{"compound": "GeO4Sn", "space_group": "#65", "method": "PET-OMat-S (machine-learned potential)", "volume [Å³/atom]": 11}
{"compound": "CoAl", "space_group": "R-3m", "system": "(10-10) surface, 6.2 Å film", "method": "DFT (PBEsol)", "surface energy [J/m2]": 1.7}
{"compound": "CdCl2-type cobalt chloride", "system": "isolated sheet, 2L", "method": "rev-vdW-DF2", "ionization potential [eV]": 6.4}
{"compound": "CoPW(001) surface", "space_group": "#62", "system": "13.5 Å thick film", "method": "DFT (PBEsol)", "density of states within about 0.2 eV of the Fermi level [states/eV per atom]": 0.685}
{"compound": "AlGaIn4N6", "space_group": "#8", "system": "neutral N interstitial (N_i), 36-atom cell, μ_i = μ_i(pure element)", "method": "DFT (LDA)", "remark": "doubtful: it includes the strain energy of another functional's geometry", "formation energy [eV]": 2.0}
{"compound": "Ge7Si", "space_group": "#156", "system": "neutral vacant Ge site (Va_Ge) (site 3 of 7), 32-atom host supercell", "method": "DFT (LDA)", "remark": "doubtful", "net spin moment of the cell [μB]": 0.276, "largest spin moment on one atom [μB]": 0.047}
{"compound": "In2AlAs3", "space_group": "P3m1", "method": "DFT (r2SCAN)", "theoretical widest gap near the Fermi level [eV]": 0.688, "theoretical gap between filled and empty levels [eV]": 0.688}
{"compound": "As3GaIn2(100) surface", "space_group": "#119", "system": "8.4 Å thick film", "method": "revTPSS", "theoretical band gap [eV]": 1.0}
{"compound": "ZrTiN2Cl2", "space_group": "P2/m", "system": "sheet, 1 layer", "method": "HSEsol", "electron affinity [eV]": 5.3}
{"compound": "Au2P2Pb", "space_group": "#63", "lab value": "a = 3.236, b = 11.371, c = 11.218 Å (diffraction, on the paper's own axes)", "method": "DFT (PBEsol)", "lattice constant a [Å]": 3.244, "lattice constant b [Å]": 11.37, "lattice constant c [Å]": 11.19}
{"compound": "MoWIr2O8", "space_group": "P-1", "method": "DFT (LDA)", "remark": "doubtful: it includes the strain energy of another functional's geometry", "formation energy [eV/atom]": -1.7}
{"compound": "CoNi3Si4", "space_group": "#6", "system": "Pt-on-Ni substitution (Pt_Ni) (site 1 of 3), substituted fraction x = 1/12", "method": "DFT (r2SCAN)", "density of states within about 0.4 eV of the Fermi level [states/eV per atom]": 0.269}
{"compound": "MoNbS8W2", "space_group": "#187", "system": "Sb-on-S substitution (Sb_S) (site 4 of 4), 3.12% Sb doping", "method": "PBE+D3(BJ)", "density of states within about 0.4 eV of the Fermi level [states/eV per atom]": 0.169}
{"compound": "CsI", "space_group": "Fm-3m", "system": "(110) surface, 8.1 Å film", "method": "DFT (PBEsol)", "mean distance to the nearest neighbour [Å]": 3.765, "distance between the film's outermost nuclei [Å]": 5.294, "shortest distance between two atoms [Å]": 3.746}
{"compound": "Al2As4Ga3Sb(11-20) surface", "space_group": "#160", "system": "6.1 Å thick film", "method": "DFT (PBEsol)", "mean distance to the nearest neighbour [Å]": 2.471, "distance between the film's outermost nuclei [Å]": 4.989, "shortest distance between two atoms [Å]": 2.430}
{"compound": "AlGaN2(11-20) surface", "space_group": "#166", "system": "7.3 Å thick film", "method": "DFT (LDA)", "electron affinity [eV]": 4.7}
{"compound": "GaAl4PAs4", "space_group": "R3m", "method": "DFT (r2SCAN)", "theoretical widest gap near the Fermi level [eV]": 1.654, "theoretical gap between filled and empty levels [eV]": 1.654}
{"compound": "MoS4W", "space_group": "#8", "system": "isolated sheet, 1 ML", "method": "HSE06@PBE", "electron affinity [eV]": 3.6}
{"compound": "AsCuSiZr(100) surface", "space_group": "#129", "system": "7.3 Å thick film", "method": "DFT (r2SCAN)", "surface energy [J/m2]": 1.7}
{"compound": "Nb2SSe7W2", "space_group": "#156", "system": "neutral vacant Nb site (Va_Nb) (site 1 of 2), 48-atom host supercell", "method": "GFN1-xTB (tight binding)", "density of states within about 0.4 eV of the Fermi level [states/eV per atom]": 0.566}
{"compound": "GaAl", "space_group": "R-3m", "method": "PET-OMat-S (machine-learned potential)", "formation energy [eV/atom]": 0.0}
{"compound": "AuCoGe2Ti2", "space_group": "#31", "method": "MACE-MPA-0 (machine-learned potential)", "lowest optical phonon at the zone centre (negative if imaginary) [cm⁻¹]": 66.82}
{"compound": "BaCClNS(010) surface", "space_group": "#11", "system": "9.3 Å thick film", "method": "PET-OMAD-S (machine-learned potential)", "surface energy [J/m2]": 0.3}
{"compound": "AgSb", "space_group": "#123", "method": "DFT (r2SCAN)", "theoretical band gap [eV]": 0.0}
{"compound": "BeCd2Mg3S8Zn2", "space_group": "#35", "method": "PET-OMat-S (machine-learned potential)", "formation energy [eV/atom]": -1.0}
{"compound": "GaSbSe2Te", "space_group": "#8", "system": "isolated sheet, 2L", "method": "PBE+D3(BJ)", "remark": "doubtful", "density of states within about 0.2 eV of the Fermi level [states/eV per atom]": 0.156}
{"compound": "Al4Cu", "space_group": "#12", "method": "DFT (PBE)", "lattice constant a [Å]": 9.198, "lattice constant b [Å]": 2.836, "lattice constant c [Å]": 6.869, "density [g/cm³]": 3.691, "mean distance to the nearest neighbour [Å]": 2.692, "β of the conventional cell [°]": 120.6}
{"compound": "In2S3", "space_group": "R-3c", "system": "(10-11) surface, 5.5 Å film", "lab value": "bulk In2S3 (beta, tetragonal, I41/amd): band gap 2.0 eV (single crystal, optical absorption)", "method": "HSE06@PBE", "theoretical band gap [eV]": 2.3}
{"compound": "Cd5S7Zn2", "space_group": "#160", "method": "DFT (PBEsol)", "lattice constant a [Å]": 4.017, "lattice constant c [Å]": 69.58}
{"compound": "GaIn2(001) surface", "space_group": "#139", "system": "18.9 Å thick film", "method": "WC", "work function [eV]": 4.0}
{"compound": "α-iron", "lab value": "a = 2.866 Å (α)", "method": "DFT (PBE)", "lattice constant a [Å]": 2.832}
{"compound": "Ge2Sb2Se5", "space_group": "#164", "method": "DFT (LDA)", "remark": "doubtful: it includes the strain energy of another functional's geometry", "formation energy [eV/atom]": -0.2}